Calculated properties

[GGA-PBEsol] Li2PbWO6 in P4/m: density = 6.951 g/cm³, mean distance to the nearest neighbour = 2.017 Å, lattice constant a = 5.497 Å, lattice constant c = 3.960 Å, mean distance from the Pb site to its 6 nearest neighbours = 2.123 Å
[r²SCAN] germanium oxide in No. 194: lattice constant a = 5.606 Å, lattice constant c = 9.157 Å, density = 2.789 g/cm³, mean distance to the nearest neighbour = 1.716 Å, shortest distance from Ge to another atom = 1.716 Å; vs experiment: GeO2 (tetragonal, P42/mnm): density = 6.239 g/cm³ (298 K)
[GGA-PBEsol] Cd1 Mg1 S4 Zn2 in No. 156, (0001) in-plane biaxial strain of +0.5% (remark: without LO-TO splitting): highest zone-center phonon frequency = 377 cm-1
[GGA-PBEsol] As1 Nb3 P5 Ta3 in No. 8, ε_[001] = -2.4%, uniaxial: lattice constant a = 11.87 Å, lattice constant b = 3.369 Å, lattice constant c = 9.761 Å, density = 9.300 g/cm³, mean distance to the nearest neighbour = 2.508 Å, shortest distance from Nb to its first shell of neighbours = 2.485 Å
[GFN1-xTB (tight binding)] Ga2AlAs3 in I-4m2: volume = 23.2 Å³/atom
[SevenNet-l3i5 (machine-learned potential)] Zn2Sn2C3 in R3m (remark: without LO-TO splitting): highest zone-center phonon frequency = 685 cm-1
[GGA-PBE] alpha-scandium, pressurized to 1.5 GPa: resistivity times mean free path, ρλ (in the basal plane) = 13.80 10⁻¹⁶ Ω m², resistivity times mean free path, ρλ (along c) = 5.147 10⁻¹⁶ Ω m²
[PET-OMAD-S (machine-learned potential)] pyrochlore La2Ti2O7 in Fd-3m: volume = 12.8 Å³/atom; vs experiment: La2Ti2O7 (P21): volume = 12.65 Å³/atom (diffraction)
[GGA-PBEsol] Bi2 Cs1 F8 Rb1 in No. 10, (010) in-plane biaxial strain of -0.5%: longest distance from F to its first shell of neighbours = 2.577 Å, strain normal to the (010) plane = 0.453 %
[LDA] Co1 Ge4 Ni1 Pd2 in No. 6, ε_[001] = +0.75%, uniaxial: lattice constant a = 5.498 Å, lattice constant b = 3.382 Å, lattice constant c = 6.043 Å, density = 9.177 g/cm³, mean distance to the nearest neighbour = 2.373 Å, shortest distance from Ni to its first shell of neighbours = 2.396 Å
[GFN1-xTB (tight binding)] InAlP2 in P-4m2, -0.8% biaxial strain in the (001) plane: energy relative to the unstrained cell = 0.836 meV/atom, mean in-plane stress, positive in tension = -0.707 GPa
[WC] hexagonal perovskite cesium magnesium trichloride, ε_[0001] = +1.5%, uniaxial: theoretical band gap = 4.98 eV; vs experiment: unstrained CsMgCl3 (P63/mmc): band gap = 8.5 eV